In experiments on NbTe2 (C2/m), the volume is 26.20 Å³/atom (diffraction). According to r2SCAN+D3(BJ), NbTe2 (space group R3m) has a volume of 26.9 Å³ per atom.
Experiment gives InSe (phase not stated) a band gap of 1.2 eV (approximate). At the HSE level, InSe (space group Pnnm) shows a calculated band gap of 0.89 eV.